First-principles data

Measurements on CuMg2 (Fddd) find a formation enthalpy of -28.8 kJ/mol (298 K). At the PET-OMat (a learned potential that was trained on PBE), at its own relaxed structure and not DFT's level, orthorhombic CuMg2 (Fddd) shows a formation enthalpy of -0.11 eV per atom.
According to RPBE, monoclinic praseodymium calcium oxyborate (Cm) has a formation enthalpy of -2.81 eV per atom.
As measured, KOH (P21/m) has a formation enthalpy of -424.8 kJ/mol (298 K). According to HSEsol, monoclinic potassium hydroxide (P2_1/c) has a formation enthalpy of -1.40 eV per atom.
Experimentally, HfO2 (P21/c) has a formation enthalpy of -1113 kJ/mol (monoclinic, 298 K). At the BLYP level, baddeleyite-type hafnium oxide shows a formation enthalpy of -3.61 eV per atom.
When NiB (Cmcm) is measured, the formation enthalpy is -46 kJ/mol (quoted from thermochemical reference data). At the revTPSS level, orthorhombic nickel monoboride (Cmcm) shows a formation enthalpy of -0.30 eV per atom.
At the HSEsol level, PrFe4P12 (Im-3) shows a formation enthalpy of -0.52 eV per atom.
In experiments on In3La (Pm-3m), the formation enthalpy is -209 kJ/mol (AuCu3 type, 298 K, calorimetry). At the LAK level, cubic In3La (Pm-3m) shows a formation enthalpy of -0.56 eV per atom.
At the rev-vdW-DF2 level, CsSbS2 (P21/c) shows a formation enthalpy of -0.80 eV per atom.
At the LDA level, skutterudite CoAs3 (Im-3) shows a formation enthalpy of -0.38 eV per atom.
Experiment gives Ni2MnGa (Fm-3m) a formation enthalpy of -119 kJ/mol (give or take 0.04, by high-temperature direct reaction calorimetry). According to rVV10, Ni2MnGa (Fm-3m) has a formation enthalpy of -0.23 eV per atom.
When TlS (I4/mcm) is measured, the formation enthalpy is -52.72 kJ/mol (298 K). At the vdW-DF3-opt2 level, tetragonal thallium monosulfide (I4/mcm) shows a formation enthalpy of -0.25 eV per atom.
According to r2SCAN0, lacunar spinel Mo4GaS8 (F-43m) has a formation enthalpy of -0.98 eV per atom.